DFT results

Within PBE+D3, chalcopyrite CuFeS₂ (remark: D3 may have made this false) is found to have a spin moment of Fe of 2.79 μB. In the lab, it shows an ordered moment of 3.85 μB (chalcopyrite, tetragonal, for Fe, powder neutron diffraction). cubic Fe₃O₄ was studied in DFT-LDA, where its spin moment of Fe equals 3.03 μB. Experimentally, it has an ordered moment of 3.6 μB (single crystal, for Fe, 298 K, B (octahedral) site, possibly 1.2% Ti, room temperature uncertain). Within r2SCAN with its own U and V, Y₃Fe₅O₁₂ garnet (on the r2SCAN+U structure) is found to have a spin moment of Fe of 4.04 μB. Measurements on it find an ordered moment of 3.75 μB (garnet, for Fe, octahedral (a) site, polarized neutron diffraction). Within optB86b-vdW, rhombohedral BiFeO₃ is found to have a spin moment of Fe of 3.45 μB. Experiment gives it an ordered moment of 3.8 μB (for Fe, approximate). calcite-type FeBO₃ was studied in vdW-DF3-opt2, where its spin moment of Fe equals 3.65 μB. In experiments on it, the ordered moment is 4.7 μB (for Fe, at 77 K). Within PBE+D3, FeGe2 (I4/mcm) is found to have a spin moment of Fe of 1.34 μB. When it is measured, the ordered moment is 1.2 μB (tetragonal Al2Cu type, for Fe). Within vdW-DF-cx, B2 FeAl is found to have a spin moment of Fe of 0.71 μB. In experiments on FeAl (Pm-3m), the ordered moment is 0 μB (for Fe). Fe₂BP₃O₁₂ (P6₃/m, #176) was studied in HSE, where its spin moment of Fe equals 4.05 μB.